First-principles data

Q: What does r2SCAN+rVV10 give for tetragonal HfO6Pb2Ti (space group #99)?
A: The computed widest DOS gap near the Fermi level EF is 2.851 eV and the computed energy separation between the highest filled and lowest empty states is 2.851 eV.

Task: estimate the LDA result for a neutral Mg-on-S antisite (site 4 of 6) in trigonal Cd3MgS6Zn2 (space group #156) (calculated in a cell of 36 atoms).
Answer: computed widest DOS gap near the Fermi level EF 0.409 eV and computed energy separation between the highest filled and lowest empty states 0.167 eV

Task: estimate the revPBE result for rhombohedral GaInO3 (space group #155).
Answer: computed widest DOS gap near the Fermi level EF 1.723 eV and computed energy separation between the highest filled and lowest empty states 1.723 eV
Experiment gives GaInO3 (β-Ga2O3 type, C2/m) a band gap of 3.3 eV (approximate).

Task: estimate the optB88-vdW result for rhombohedral LuSe2Tl (space group #166).
Answer: computed widest DOS gap near the Fermi level EF 1.128 eV and computed energy separation between the highest filled and lowest empty states 1.128 eV

Q: What does GGA-PBEsol give for In incorporated on the Al sublattice (site 3 of 4) in rhombohedral ordered AlP0.75As0.25 (space group #160) (substituted fraction x = 1/16)?
A: The computed widest DOS gap near the Fermi level EF is 1.273 eV and the computed energy separation between the highest filled and lowest empty states is 1.273 eV.

Q: What does GGA-PBE give for Mo incorporated on the Nb sublattice in rhombohedral Li2NbO6Ta (space group #146) (substituted fraction x = 1/4)?
A: The computed widest DOS gap near the Fermi level EF is 2.448 eV and the computed energy separation between the highest filled and lowest empty states is 0.000 eV.

Task: estimate the GFN1-xTB (tight binding) result for Mo2S3Se (space group Pmm2) (remark: doubtful: it relaxed to a cell whose proportions differ from the given one's by over 8%).
Answer: computed widest DOS gap near the Fermi level EF 0.733 eV and computed energy separation between the highest filled and lowest empty states 0.733 eV
Measurements on Mo2S3Se (alloy, P63/mmc) find an optical gap of 1.79 eV (1 layer, photoluminescence).

Task: estimate the HSE06 result for Mn incorporated on the Mg sublattice (next to 2 Se and 2 Te) in tetragonal Mg3SeTe2 (space group #119) (16.7% Mn substitution).
Answer: computed widest DOS gap near the Fermi level EF 2.718 eV, computed energy separation between the highest filled and lowest empty states 2.718 eV, total spin moment ms of the cell 5 Bohr magnetons and maximum spin magnetic moment on a single atom 4.498 Bohr magnetons